DFT results

crystal; symmetry; functional; mean atomic volume [Å3/atom]; measured
paraelectric LiNbO3; -; GGA-PBEsol; 10.6; volume 10.29 Å³/atom (diffraction)
BiSbS3; Cm; PBE+D3(BJ); 24.5; -
Cd2PI; R3m; GGA-PBEsol; 30.9; -
Zr2TiSnN4Cl4; Fmm2; PBE+D3(BJ); 19.0; -
InGaO3; Cm; MACE-MPA-0+D3(BJ) (machine-learned potential); 12.2; InGaO3 (P63/mmc): volume 11.42 Å³/atom (diffraction)
Cs2CdF4; I4/mmm; MACE-MPA-0+D3(BJ) (machine-learned potential); 21.7; -
HfTi4N5; Immm; PET-MAD-S 1.6 (machine-learned potential); 10.0; -
Li2VO3; Cc; GGA-PBE; 8.5; -
BaSrZrPbO6; F-43m; GGA-PBE; 15.5; -
HfZr2NbO8; Cmm2; GGA-PBEsol; 12.4; -
In4ScAlAs2N4; P3m1; PET-MAD-S 1.6 (machine-learned potential); 18.0; -
Hf3S2Se2Te2; C2/m; PBE+D3(BJ); 25.5; -